First-principles data

Rb2NbBr2I4 (I4/mmm) was studied in vdW-DF3-opt2, where its atomic volume equals 37.0 Å³ per atom.
Within HSE06 hybrid DFT, Ti2Ni (I4/mcm) is found to have an atomic volume of 14.6 Å³ per atom. When Ti2Ni (Fd-3m) is measured, the volume is 15.11 Å³/atom (diffraction).
Ga₂STe (P-3m1) (+1.6% uniaxial strain along [1-100]) was studied in MACE-MPA-0+D3(BJ) (machine-learned potential), where its atomic volume equals 25.9 Å³ per atom.
Within DFT-LDA, Ag2TiN2 (P-3m1) is found to have an atomic volume of 11.8 Å³ per atom.
Within r2SCAN meta-GGA, BiCl₆Li₂Rb (R-3) is found to have an atomic volume of 30.0 Å³ per atom.
Hg₃S₅Zn₂ (R3m) was studied in GGA-PBEsol, where its atomic volume equals 22.9 Å³ per atom.
Within r2SCAN+D3(BJ), Zr4S2Se5Te (P3m1) is found to have an atomic volume of 25.4 Å³ per atom.
Cu₄Si (I4/m) was studied in HSE06 hybrid DFT, where its atomic volume equals 12.0 Å³ per atom.